Calculated properties

shandite-type Sn2Ni3S2 was studied in PW91, where its N(E) within ~0.2 eV of E_F equals 0.490 states/eV per atom.
zinc-blende ZnSe (F-43m) was studied in PBEsol, where its calculated E_gap equals 1.25 eV. In experiments on ZnSe (F-43m), the band gap is 2.58 eV (298 K).
fluorite-type SrCl2 (Fm-3m) was studied in PBE0@PBE, where its calculated E_gap equals 7.46 eV. When it is measured, the band gap is 7.5 eV (Cl K and L2).
zinc-blende beryllium selenide (#216) (ε_[110] = -1.2%, uniaxial) was studied in PBEsol, where its K_0 equals 82 GPa. Measurements on unstrained BeSe (F-43m) find a bulk modulus of 92.2 GPa.
Within PBEsol, L21 SnNi2Ti (under 6 GPa) is found to have a lattice parameter a of 5.974 Å, a ρ of 8.845 g/cc, a nearest-neighbor distance averaged over all atoms of 2.587 Å, a minimum distance from Sn to its nearest neighbors of 2.587 Å, a maximum distance from Sn to its first-shell neighbors of 2.587 Å and a volume change of -3.145 %. Experiment gives SnNi2Ti (AlCu2Mn type, Fm-3m) at ambient pressure a = 6.089 Å (powder) and a density of 8.35 g/cm³ (powder, X-ray density).
Within PBEsol, NaYS2 (R-3m) is found to have a volume per atom of 22.1 Å3/atom. In the lab, it shows a volume of 22.49 Å³/atom (302 K, diffraction).
rhombohedral ordered In0.5Al0.5P (#166) (with the lattice vectors of InGaP2) was studied in PBEsol, where its nearest-neighbor distance averaged over all atoms equals 2.592 Å and its ⟨d_NN⟩ (Al site, 6-fold coordination) equals 2.542 Å.
wurtzite InN (P63mc) was studied in HSE06+D3(BJ), where its calculated E_gap equals 0.76 eV. Experimentally, it has a band gap of 0.7 eV (wurtzite, 298 K, approximate).
anatase-type SnO2 (I41/amd) was studied in BLYP, where its energy relative to the rutile phase equals 45.53 meV/atom.
Within LDA, cubic YC6 (#221) is found to have a volume per atom of 8.6 Å3/atom.
tetragonal TiSiC2 (#115) (biaxially strained by +1% in the (110) plane) was studied in PBE, where its electron effective mass m* equals 0.50 mₑ.
beta-cristobalite silica (#122) (biaxially strained by -4.5% in the (110) plane) was studied in HSE06@PBE, where its calculated E_gap equals 8.06 eV. In the lab, unstrained SiO2 (phase not stated) shows a band gap of 9.0 eV (300 K).
tetragonal silicon disulfide (#122) was studied in r²SCAN, where its volume per atom equals 22.3 Å3/atom. In experiments on it, the volume is 21.34 Å³/atom (diffraction).
Within PBEsol, cubic zirconium nitride (ε_[110] = +0.5%, uniaxial) is found to have a calculated E_gap of 0.00 eV. In experiments on unstrained ZrN (NaCl type, Fm-3m), the band gap is 0 eV (a metal, no gap).
Within r²SCAN, hexagonal SnAuLu (#186) is found to have a N(E) within ~0.2 eV of E_F of 0.115 states/eV per atom, an unscreened plasma energy averaged over polarisation directions of 1.868 eV, a basal-plane Drude plasma energy ħω_p of 2.123 eV, a c-axis unscreened plasma energy of 1.205 eV, an orientation-averaged ρλ product of 85.76 10⁻¹⁶ Ω m² and an in-plane ρλ product of 69.42 10⁻¹⁶ Ω m².
cubic ordered Zn0.25Hg0.75Te (#215) was studied in LDA (remark: doubtful: it includes the strain energy of another functional's geometry), where its ΔH_mix relative to ZnTe (F-43m) and HgTe (F-43m) equals 8.306 meV/atom.